DFT (r2SCAN) gives monoclinic NaCaLaSb₂ (P2₁/m) a magnetization M of 0.00 Bohr magnetons per atom.
hybrid DFT (HSE06) gives triclinic ArNiF₄ (P1̄) a computed Eg^dir of 0.70 eV.
DFT (PBE) predicts that tetragonal La₃Ni₂B₂N₃ (I4/mmm) has a shear modulus of elasticity of 65 GPa and an elastic modulus of 169 GPa.
DFT (r2SCAN) gives tetragonal Ir₃Si (P4/mmm) a magnetization M of 0.29 Bohr magnetons per atom.
r²SCAN+U fit to orders, Monte Carlo gives orthorhombic barium monoferrite (Ima2) (transition: Néel) a T_N (fit to magnetic configurations) of 731 K. In experiments on BaFe2O4 (Cmc21), the Néel temperature is 900 K.
r²SCAN+U predicts that orthorhombic Fe₃Cr₃O₈ (Pmma) has a magnetization M of 0.43 Bohr magnetons per atom.
DFT (r2SCAN) gives TiH3 (Pm-3n) a computed energy gap of 0.00 eV.
DFT (PBE) gives χ-WCo₃ a cell volume per atom of 11.6 Å3/atom. In experiments on it, the volume is 11.69 Å³/atom (diffraction).
DFT (PBE) gives B7PO12 (P1) a magnetization M of 0.00 Bohr magnetons per atom.
hybrid DFT (HSE06) predicts that tetragonal HoAgF₄ (I4₁/amd) (remark: 4f levels left out) has a computed energy gap of 4.65 eV.
r²SCAN+U predicts that orthorhombic NaCoSbO₄ (Imma) has a cell volume per atom of 12.1 Å3/atom.
hybrid DFT (HSE06) predicts that trigonal Rb₂AuAs (P3₁21) has a computed energy gap of 1.40 eV.
DFT (r2SCAN) predicts that trigonal SrMg₂(PO₄)₂ (P3̄) has an enthalpy of formation of -2.93 eV per atom.
GW (G0W0@r²SCAN) predicts that tetragonal lithium tungstate (I4̄2d) (start: r²SCAN) has a computed energy gap of 7.90 eV. Measurements on Li2WO4 (R-3) find an optical gap of 4.1 eV (direct allowed Tauc fit, UV-Vis Kubelka-Munk Tauc plot).
DFT (r2SCAN) gives monoclinic metaboric acid (Cc) a cell volume per atom of 6.9 Å3/atom. In experiments on HBO2 (P21/c), the volume is 8.79 Å³/atom (183 K, diffraction).
DFT (r2SCAN) gives monoclinic V₂O₃H(OH)₂ (C2/m) an enthalpy of formation of -1.91 eV per atom.